First-principles data

Crystal; Space group; System; measured; Theory; Remark; Result
CuScBaSe3; P21/m, no. 11; (010) face, 8.0 Å thick film; -; r2SCAN meta-GGA; -; surface energy 0.56 J/m2
Sn2Ge3SiN8; R3m, no. 160; neutral germanium vacancy, simulation box of 28 atoms; -; GGA-PBEsol; -; "theoretical widest gap near the Fermi level 0.348 eV; theoretical gap between filled and empty levels 0.000 eV"
NbVMo6; P4/mmm; W substituting for Mo (site 2 of 3), 1 in 24; -; OFR2; doubtful: it includes the strain energy of another functional's geometry; substitution energy -0.06 eV
PtCo4Ir2; Imm2, no. 44; (100) face, 3.9 Å thick film; -; DFT-LDA; -; "density of states within about 0.2 eV of the Fermi level 1.781 states/eV per atom; spin polarisation near the Fermi level -29.53 %; largest spin moment on one atom 1.810 μB"
AgLaOSe; P4/nmm, no. 129; (100) face, 6.1 Å thick film; -; DFT-LDA; -; electron affinity 3.26 eV
HfSe3; P21/m; sheet, 1 layer; -; mBEEF; -; electron affinity 4.92 eV
SnInSe3; P-1, no. 2; -; -; HSE06 hybrid DFT; doubtful: the average over energy may be far from the value at the Fermi level itself, and can even change the other way; density of states within about 0.4 eV of the Fermi level 0.169 states/eV per atom
MgCdZn2S4; P3m1; Al substituting for Cd, 1 in 4; -; r2SCAN meta-GGA; -; substitution energy 0.42 eV
Al4Mo; Cm, no. 8; tin dopant on a molybdenum site (10-fold site), sublattice concentration 1/6; -; GGA-PBEsol; -; substitution energy 2.73 eV
Sn4IrNi3La2; P-4m2, no. 115; neutral tin vacancy (site 1 of 3), 30 atoms per supercell, pure elements as reference; -; HSE06 hybrid DFT; doubtful: it includes the strain energy of another functional's geometry; defect formation energy 2.58 eV
Cu3ScY2; P4/mmm, no. 123; (101) face, 9.6 Å thick film; -; HSE06 hybrid DFT; -; theoretical band gap 0.00 eV
K2NiF4-type ZnK2F4; -; neutral fluorine vacancy (2-fold site), 35 atoms per supercell, pure elements as reference; -; SevenNet-l3i5 (machine-learned potential); -; defect formation energy 4.26 eV
Cu3SbTe3Se; Cm, no. 8; -; -; PET-OMAD-S (machine-learned potential); -; bulk modulus 58 GPa
Sn2Pd2Y; P4/nmm, no. 129; (100) face, 6.6 Å thick film; -; rev-vdW-DF2; -; work function 4.27 eV
Zn5Co6Hf; -; (010) surface slab, thickness ≈ 12 Å, indexed as {110} in the underlying cubic cell, Hg substituted for the outermost Zn; -; WC; -; theoretical band gap 0.00 eV
TiSi2C3; Imm2, no. 44; (010) face, 9.6 Å thick film; -; mTASK; -; electron affinity 4.71 eV
Al3PtRu2; Cmmm, no. 65; neutral interstitial nitrogen atom, 24 atoms per supercell, pure elements as reference; -; PET-OMat-S (machine-learned potential); -; defect formation energy 1.70 eV
TaPtTe5; Cmcm; sheet, 1 layer; -; rev-vdW-DF2; -; energy of formation -0.23 eV/atom
Ti4Ru2Ir; P-1; -; -; r2SCAN meta-GGA; -; energy of formation -0.79 eV/atom
SnSr2O4; P42/ncm, no. 138; barium dopant on a strontium site, sublattice concentration 1/8; undoped SnSr2O4 (Cmce): optical gap = 4.6 eV (roughly, at an unstated temperature, by optical absorption); GGA-PBEsol; -; "theoretical widest gap near the Fermi level 2.847 eV; theoretical gap between filled and empty levels 2.847 eV"
La12InSn3; P4/mmm; neutral O interstitial, 32-atom cell, from the pure elements; -; r2SCAN meta-GGA; -; defect formation energy -4.20 eV
Co7Ti2; Fmmm, no. 69; (001) face, 17.4 Å thick film; -; r2SCAN meta-GGA; doubtful; net moment 1.05 μB/atom
NiCo2Y3; P4/mmm, no. 123; (110) face, 9.4 Å thick film; -; HSE06 hybrid DFT; -; net moment 0.27 μB/atom
Nb2Ca2O7; C2/m, no. 12; -; -; GGA-PBEsol; -; "shear modulus (Hill average) 29.80 GPa; Young's modulus (Hill average) 80.64 GPa; Poisson's ratio (Hill average) 0.353; longitudinal speed of sound in a polycrystal 6.031 km/s; transverse speed of sound in a polycrystal 2.873 km/s"
AlY3O6; R-3, no. 148; neutral aluminum-on-yttrium antisite defect, simulation box of 40 atoms; -; r2SCAN+D3(BJ)-ATM; -; "theoretical widest gap near the Fermi level 4.921 eV; theoretical gap between filled and empty levels 4.921 eV"
Cu8Sb; -; (110) surface slab, roughly 11 Å in thickness, outermost Cu sites occupied by Au; -; HSE06 hybrid DFT; -; work function 5.35 eV
rock-salt ThC; Fm-3m, no. 225; (001) face, 13.2 Å thick film; -; HSE06 hybrid DFT; doubtful: it includes the strain energy of another functional's geometry; surface energy 0.90 J/m2
Pt2YLa2; P4/mbm, no. 127; neutral interstitial oxygen atom, simulation box of 30 atoms; -; v2-sregTM; -; density of states within about 0.4 eV of the Fermi level 0.908 states/eV per atom
Al3CrLa2; P63/mmc, no. 194; molybdenum dopant on a chromium site, sublattice concentration 1/6; -; HSE06 hybrid DFT; -; "density of states within about 0.4 eV of the Fermi level 0.478 states/eV per atom; spin polarisation near the Fermi level -1.85 %; net spin moment of the cell 16.71 μB; largest spin moment on one atom 3.940 μB"
Pd3Sb2; Ibam, no. 72; (010) face, 10.9 Å thick film; -; HSE06 hybrid DFT; doubtful: it includes the strain energy of another functional's geometry; surface energy 0.63 J/m2
KMnVF6; P312; (11-20) surface, 10.9 Å film; -; HISS; -; electron affinity 2.98 eV
CdMgRb2F6; Fm-3m, no. 225; (110) face, 9.0 Å thick film; -; HSE06 hybrid DFT; -; theoretical smallest direct gap 4.909 eV